Benchmark for Sr4GaON3 (Pbca)

Density
- calculated, r2SCAN: 4.98 g/cm³
- measured: 4.764 g/cm³ (orthorhombic, single crystal, 150 K, calculated from X-ray cell)

Volume
- calculated, r2SCAN: 17.71 Å³/atom
- measured: 18.52 Å³/atom (150 K, diffraction)